Calculated properties

zinc nickel oxide Zn2NiO4 (P4_122, tetragonal)
functional: the study of doping limits (r2SCAN, against HSE06's band edges)
p-type doping limit above the valence-band top: 1.37 eV
n-type doping limit below the conduction-band bottom: -0.06 eV
lower doping limit: -0.06 eV

cesium yttrium telluride CsY3Te4 (R-3m, rhombohedral)
functional: r2SCAN+rVV10
energy above competing phases: 19 meV/atom
states at Fermi level: 0.41 per eV per atom

rhombohedral diantimony tritelluride
functional: rev-vdW-DF2
volume: 32.8 Å³/atom
experimental value: volume 31.97 Å³/atom (302 K, diffraction)

tungsten nickel silicide WNiSi (Pnma, orthorhombic)
functional: r²SCAN
density: 11.95 g/cm³
energy above competing phases: 67 meV/atom
cohesive energy: 6.12 eV/atom
states at Fermi level: 0.31 per eV per atom

KAl7Si2F30 (R-3m, rhombohedral)
functional: r²SCAN
formation energy: -3.70 eV/atom

SrHfSiO5 (C2/c), ion: Mn2+, site: Sr
functional: r2SCAN+U, scaled to measurement
energy of Mn²⁺'s emission from r2SCAN+U: 2.05 eV

BaMg6Al6Ti2O20 (R-3, rhombohedral)
functional: r2SCANh
calculated least direct gap: 5.15 eV
calculated band gap with spin-orbit coupling: 5.11 eV
density: 4.15 g/cm³
energy above competing phases: 66 meV/atom

Ag8PbMg16CdGa6S32 (P-42m), (221) surface
functional: r²SCAN
remark: perhaps lowered by a distortion
surface energy: 0.69 J/m2

Nb3VO10 (P21/c)
functional: r²SCAN
volume: 11.7 Å³/atom

Pt5SiSb (P4/mmm), (001) surface
functional: RPBE
adsorption energy of CO by RPBE: -1.73 eV

C40 tantalum digermanide (P6_422, hexagonal)
functional: r²SCAN
shear modulus: 116 GPa
Young's modulus: 282 GPa

PbCe8Cu2O20 (I41/a)
functional: r²SCAN
remark: the magnetic order is undecided
largest atomic moment: 0.58 μB
magnetisation: 0.00 T
lead of parallel spins over the best other order: 0.0 meV per magnetic atom

intermetallic Ba3Pt7Au8 (Cmmm, orthorhombic), (331)-oriented surface
functional: r²SCAN
surface energy: 1.14 J/m2

cobalt iron molybdenum oxide CoFe7Mo12O48 (P1, triclinic)
functional: r2SCAN+U
volume: 16.1 Å³/atom

MgNi6SnN2 (Fm-3m), (100) surface, slab: large
functional: r²SCAN
adsorption energy of H by r2SCAN: -0.51 eV

LiSiB6 (Cmce, orthorhombic), gap: HSE06, wavelength: 589, thickness: 500
functional: r2SCAN with independent particles and HSE06's gap, where absorption reaches 1 per μm
remark: by direct transitions alone, 0.54 eV above the indirect gap
photon energy at which absorption reaches 1 per μm: 2.89 eV